When a 4H-Cu(0001) slab (thickness t = 10.3 Å) is calculated with RPBE, the calculated bandgap is 0.00 eV. As measured, bulk Cu (Fm-3m) has a band gap of 0 eV (a metal, no gap).

We ran r2SCAN meta-GGA on orthorhombic N5 Nb4 Ta1 (Amm2) and found that its density of states within about 0.4 eV of the Fermi energy is 0.091 states/eV per atom.

We ran PET-OMAD-S+D3(BJ) (machine-learned potential) on trigonal Mg1 S2 Se2 Zn3 (P3m1) and found that its atomic volume is 20.9 Å³ per atom.

When the (010) surface of C54 TiSi2 (Fddd) (6.1 Å film) is calculated with GGA-PBE, the work function Φ is 4.85 eV. Experiment gives TiSi2 (Fddd) a work function of 4 eV (approximate mid-value of reported values).

When In4TeSeS2 (P3m1) is calculated with PBE+D3(BJ), the ρ is 5.212 g/cm³, the average nearest-neighbour interatomic distance is 2.650 Å, the cell length a is 4.036 Å, the c is 16.49 Å, the mean bond length at the Se site for 3-fold coordination is 2.655 Å and the mean bond length at the Te site for 3-fold coordination is 2.797 Å.

When Te substituting for As in NaZnAs (P4/nmm) (under +2.25% of biaxial strain in the (001) plane, 6.25% Te) is calculated with GGA-PBEsol, the calculated largest energy gap near the Fermi level is 0.384 eV and the calculated E_LUMO − E_HOMO is 0.000 eV.

We ran PBE0@PBE on a Mg1 O1(110) slab (thickness t = 17.9 Å) and found that its calculated bandgap is 4.47 eV. As measured, bulk Mg1 O1 (Fm-3m) has a band gap of 7.8 eV.

When Si incorporated on the Ga sublattice in orthorhombic Al2 Ga1 N3 (Cmc2₁) (1 of 4 replaced) is calculated with GGA-PBE, the calculated largest energy gap near the Fermi level is 3.391 eV and the calculated E_LUMO − E_HOMO is 0.000 eV. As measured, Al2 Ga1 N3 (alloy, P63mc) has a band gap of 4.87 eV (film, optical transmittance and reflectance).

When N incorporated on the O sublattice (next to 2 Ga and 2 In) in rhombohedral Ga1 In1 O3 (R32) (16.7% N doping) is calculated with GGA-PBE, the total spin magnetic moment of the cell is 1 Bohr magnetons and the maximum atom-resolved spin moment is 0.585 Bohr magnetons.

We ran PBE+D3 on a sheet of Sb2 Se2 Te1 and found that its electron affinity is 4.34 eV.

We ran WC on a rhombohedral Pt1 Te1(112̄0) slab (R3̄m) (thickness t = 4.0 Å) and found that its work function Φ is 4.63 eV.

When the neutral Mg vacancy (site 1 of 3) in orthorhombic Mg5 O6 Zn1 (Cmmm) (simulation box of 24 atoms) is calculated with HSEsol, the calculated largest energy gap near the Fermi level is 4.188 eV, the calculated E_LUMO − E_HOMO is 0.000 eV, the total spin magnetic moment of the cell is 1.999 Bohr magnetons and the maximum atom-resolved spin moment is 0.304 Bohr magnetons.